{"formula": "hexagonal CoAg", "sg": "#187", "case": "-3% uniaxial strain along [11-20]", "xc": "DFT-PBEsol", "DOS near E_F (about ±0.2 eV) [states/eV per atom]": 1.131, "average band velocity magnitude at E_F [10⁵ m/s]": 3.044, "spin polarisation in the vicinity of the Fermi level [%]": -73.44, "largest single-site spin moment (m_max) [μ_B]": 1.813}
{"formula": "bcc Fe", "sg": "Im-3m", "xc": "DFT (LDA)", "magnetic moment [μB/atom]": 2.17, "experimental value": "saturation moment per atom 2.2 μB (bulk)"}
{"formula": "cubic neodymium monosulfide", "sg": "#225", "case": "-2.4% uniaxial strain along [001]", "xc": "DFT-HSE06", "calculated energy gap [eV]": 0.00, "experimental value": "unstrained NdS (NaCl type, Fm-3m): band gap 0 eV (a metal, no gap)"}
{"formula": "monoclinic ordered InGa0.5Al0.5S3", "sg": "#8", "xc": "MACE-MPA-0 (machine-learned potential)", "ΔH_f [eV/atom]": -0.65}
{"formula": "orthorhombic chromium monoarsenide", "sg": "#62", "case": "-2.4% biaxial strain in the (100) plane", "xc": "SCAN", "magnetic moment [μB/atom]": 1.44, "experimental value": "CrAs (zincblende, F-43m): saturation moment per atom 1.5 μB (film, 300 K, epitaxial on GaAs(001), field in plane, SQUID magnetometry)"}
{"formula": "orthorhombic Hf2Ti3SiCN3", "sg": "#44", "case": "at 4.5 GPa", "xc": "DFT-PBE", "volume [A^3/atom]": 12.5}
{"formula": "orthorhombic Sc2PBr2Cl", "sg": "#47", "case": "+2% biaxial strain in the (010) plane", "xc": "PW91", "calculated energy gap [eV]": 0.00}
{"formula": "rhombohedral InGaO3", "sg": "#148", "case": "+2.25% shear strain between [1-100] and [11-20]", "xc": "DFT (LDA)", "calculated energy gap [eV]": 1.29, "experimental value": "unstrained InGaO3 (β-Ga2O3 type, C2/m): band gap 3.3 eV (approximate)"}
{"formula": "Li5PS4Cl2", "sg": "Amm2", "case": "-1.5% uniaxial strain along [010]", "xc": "DFT-r2SCAN", "calculated energy gap [eV]": 3.10}
{"formula": "B20 manganese monogermanide", "xc": "r²SCAN+rVV10", "remark": "doubtful", "DOS near E_F (about ±0.2 eV) [states/eV per atom]": 0.461, "spin polarisation in the vicinity of the Fermi level [%]": -13.30}
{"formula": "high tridymite (silicon(IV) oxide)", "case": "+2.25% shear strain between [0001] and [1-100]", "xc": "DFT-PBE", "electron effective mass m* [m0]": 0.59, "experimental value": "SiO2 (amorphous): electron mass 0.5 m_e (film, tunnelling effective mass, thermally grown thin oxide, Fowler-Nordheim tunnelling)"}
{"formula": "orthorhombic Na4CrAuO5", "sg": "#63", "xc": "PBE+U", "largest single-site spin moment (m_max) [μ_B]": 2.890}
{"formula": "orthorhombic ordered Nb0.25Ta0.75Si", "sg": "#25", "xc": "DFT-PBE", "remark": "doubtful: it includes the strain energy of another functional's geometry", "ΔH_f [eV/atom]": -0.30}
{"formula": "HfNiGe2Si2", "sg": "C2", "xc": "DFT-PBEsol", "average distance from the Hf site to its 10 nearest neighbors [Å]": 2.737}
{"formula": "tetragonal Hf2Ge", "sg": "#140", "case": "+1.5% biaxial strain in the (100) plane", "xc": "DFT-r2SCAN", "c-axis lattice parameter [Å]": 5.348, "theoretical density [g/cm3]": 12.20, "mean nearest-neighbor separation [Å]": 2.776, "shortest Ge nearest-neighbour distance [Å]": 2.674, "longest Ge bond length in the first coordination shell [Å]": 2.845, "perpendicular strain ε_⊥ along the (100) normal [%]": -0.866, "experimental value": "unstrained Hf2Ge (I4/mcm): c = 5.296 Å (polycrystal, powder X-ray diffraction)"}
{"formula": "rhombohedral ordered ZrCoP0.5Sb0.5", "sg": "#160", "xc": "PET-OMat-S (machine-learned potential)", "ΔH_f [eV/atom]": -0.84}
{"formula": "CrNiSiO5", "sg": "C2/c", "xc": "PBE+U", "ΔH_f [eV/atom]": -2.25}
{"formula": "rhombohedral RbO3Br", "sg": "#160", "xc": "GW (G0W0@PBE)", "calculated energy gap [eV]": 6.19}
{"formula": "hexagonal tungsten silicide", "xc": "DFT-PBE", "ΔH_f [eV/atom]": -0.27, "experimental value": "WSi2 (C11 tetragonal, I4/mmm): formation enthalpy -22 kcal/mol"}
{"formula": "trigonal Ta6CN2", "sg": "#149", "xc": "DFT-PBEsol", "ΔH_f [eV/atom]": -0.93}
{"formula": "hexagonal ordered W0.5Mo0.5N", "sg": "#194", "xc": "PET-MAD-S 1.6 (machine-learned potential)", "lowest optical phonon frequency at Γ (imaginary shown as negative) [cm-1]": 71.09}
{"formula": "monoclinic ordered Zr1.5Ti0.5N", "sg": "#6", "xc": "DFT-r2SCAN", "remark": "doubtful: it includes the strain energy of another functional's geometry", "ΔH_f [eV/atom]": -1.39}
{"formula": "rhombohedral PbFe2ZrO6", "sg": "#146", "xc": "DFT-PBEsol", "calculated energy gap [eV]": 0.88}
{"formula": "hexagonal NaBeAs", "sg": "#194", "xc": "DFT-PBE", "calculated direct band gap [eV]": 1.336}